Calculated properties

Measurements on unstrained NaH (Fm-3m) find a volume of 14.53 Å³/atom (diffraction). When NaH (Fm-3m, cubic) (+1.2% uniaxial deformation along [001]) is calculated with PBE+D3(BJ), the volume per atom is 13 Å3/atom.